First-principles data

Compound	Symmetry	Case	expt.	Theory	Remark	Result
lithium magnesium antimonide Li2MgSb	P4/mmm, tetragonal	-	-	PET-OMAD-S (machine-learned potential)	-	G_VRH 29.32 GPa; E_VRH 68.22 GPa; elastic stiffness constant C11 98.86 GPa; elastic stiffness constant C12 15.63 GPa; elastic stiffness constant C13 2.83 GPa; elastic stiffness constant C33 70.61 GPa
Nb-Mo-Pt-Al compound Nb3Mo3PtAl	R3, rhombohedral	-	-	SevenNet-l3i5 (machine-learned potential)	-	G_VRH 70.59 GPa; E_VRH 190.1 GPa; elastic stiffness constant C11 294.1 GPa; elastic stiffness constant C12 155.8 GPa; elastic stiffness constant C13 168.2 GPa; elastic stiffness constant C33 284.2 GPa
Zr-Pd compound ZrPd5	F-43m, cubic	-	-	PET-OMat-S (machine-learned potential)	-	G_VRH 59.36 GPa; E_VRH 158.4 GPa; elastic stiffness constant C11 227.9 GPa; elastic stiffness constant C12 124.4 GPa; elastic stiffness constant C44 65.05 GPa
ordered Sc0.5Ga0.5N	P3m1, trigonal	-	-	PET-OMAD-S (machine-learned potential)	-	G_VRH 58.96 GPa; E_VRH 157.0 GPa; elastic stiffness constant C11 247.2 GPa; elastic stiffness constant C12 110.1 GPa; elastic stiffness constant C13 118.8 GPa; elastic stiffness constant C33 208.7 GPa
lead tantalum oxide PbTaO3	Pm-3m, cubic	at 20 GPa	-	CHGNet 0.3.0 (machine-learned potential)	-	G_VRH 37.64 GPa; E_VRH 106.9 GPa; elastic stiffness constant C11 342.7 GPa; elastic stiffness constant C12 164.6 GPa; elastic stiffness constant C44 19.29 GPa; Hill-averaged Poisson ratio 0.420
Zr3Si3N8	P-6, hexagonal	-	-	MACE-MPA-0 (machine-learned potential)	-	G_VRH 14.05 GPa; E_VRH 40.27 GPa; elastic stiffness constant C11 107.5 GPa; elastic stiffness constant C12 101.0 GPa; elastic stiffness constant C13 72.08 GPa; elastic stiffness constant C33 221.4 GPa
Zr2NbCN2	I4mm, tetragonal	-	-	PET-OMat-S (machine-learned potential)	-	G_VRH 144.9 GPa; E_VRH 363.1 GPa; elastic stiffness constant C11 428.2 GPa; elastic stiffness constant C12 192.4 GPa; elastic stiffness constant C13 122.8 GPa; elastic stiffness constant C33 473.5 GPa
HfZrGe2O8	I-4m2, tetragonal	-	-	SevenNet-l3i5 (machine-learned potential)	-	G_VRH 83.45 GPa; E_VRH 219.3 GPa; elastic stiffness constant C11 344.6 GPa; elastic stiffness constant C12 74.64 GPa; elastic stiffness constant C13 134.5 GPa; elastic stiffness constant C33 421.1 GPa
Na-Pt-Pd compound Na4PtPd	R-3m, rhombohedral	-	-	GGA-PBEsol	doubtful	G_VRH 9.10 GPa; E_VRH 24.04 GPa; elastic stiffness constant C11 34.09 GPa; elastic stiffness constant C12 15.56 GPa; elastic stiffness constant C13 17.48 GPa; elastic stiffness constant C33 32.63 GPa
lead telluride PbTe	Fm-3m, cubic	at 4 GPa	PbTe (Fm-3m) at ambient pressure: Young's modulus 54.1 GPa (300 K, ultrasonic pulse-echo), C12 7.7 GPa (300 K); PbTe (altaite, Fm-3m) at ambient pressure: C11 107.95 GPa (298 K), C44 13.43 GPa (298 K); PbTe (rock salt, Fm-3m) at ambient pressure: shear modulus 21.1 GPa (ultrasonic sound velocity)	GGA-PBEsol	-	G_VRH 32.15 GPa; E_VRH 82.30 GPa; elastic stiffness constant C11 174.4 GPa; elastic stiffness constant C12 6.26 GPa; elastic stiffness constant C44 14.66 GPa
Ni-Cu compound Ni2Cu3	C2/m, monoclinic	-	-	MACE-MPA-0 (machine-learned potential)	-	G_VRH 61.77 GPa; E_VRH 162.9 GPa; Hill-averaged Poisson ratio 0.319; longitudinal sound velocity vl (polycrystalline) 5.111 km/s; polycrystalline shear wave velocity 2.637 km/s; Debye temperature derived from elastic moduli 389.2 K
β-H2NiO2	-	started as P-3m1	-	rev-vdW-DF2	-	G_VRH 41.29 GPa; E_VRH 102.3 GPa; elastic stiffness constant C11 172.6 GPa; elastic stiffness constant C12 70.66 GPa; elastic stiffness constant C13 28.79 GPa; elastic stiffness constant C33 67.83 GPa
TiSF2	P4/mmm, tetragonal	-	-	AM05	-	G_VRH 51.31 GPa; E_VRH 131.0 GPa; elastic stiffness constant C11 236.3 GPa; elastic stiffness constant C12 13.99 GPa; elastic stiffness constant C13 24.57 GPa
rock-salt ZrN	-	-	shear modulus 153 GPa (rock salt, average shear modulus), Young's modulus 500 GPa (cubic), C11 471 GPa (295 K, neutron scattering), C12 88 GPa (rock salt), C44 138 GPa (rock salt), Poisson's ratio 0.25	PET-OMAD-S (machine-learned potential)	-	G_VRH 134.1 GPa; E_VRH 339.1 GPa; elastic stiffness constant C11 530.4 GPa; elastic stiffness constant C12 94.75 GPa; elastic stiffness constant C44 95.86 GPa; Hill-averaged Poisson ratio 0.265
hafnium oxide HfO2	Pa-3, cubic	-	HfO2 (P21/c): shear modulus 109.2 GPa (powder, sonic resonance at room temperature); HfO2 (monoclinic, P21/c): Young's modulus 246 GPa (ceramic, 298 K); HfO2 (phase not stated): Poisson's ratio 0.2	PET-MAD-S 1.6+D3(BJ) (machine-learned potential)	-	G_VRH 109.5 GPa; E_VRH 287.6 GPa; elastic stiffness constant C11 420.1 GPa; elastic stiffness constant C12 174.0 GPa; elastic stiffness constant C44 101.4 GPa; Hill-averaged Poisson ratio 0.313
Ta-Mg compound TaMg	Pm-3m, cubic	-	-	EAM (force field)	doubtful: the cell is unstable against strain in DFT	G_VRH 48.87 GPa; E_VRH 133.5 GPa; elastic stiffness constant C11 184.0 GPa; elastic stiffness constant C12 157.7 GPa; elastic stiffness constant C44 107.9 GPa; Hill-averaged Poisson ratio 0.366